First-principles data

Crystal, Symmetry, Case, Method, Theoretical E_g^dir [eV], observed
tantalum(V) oxide, Cmmm, (010) in-plane biaxial strain of -1.5%, LAK, 3.759, "unstrained Ta2O5 (Amm2): band gap 4.0 eV (powder, diffuse reflectance)"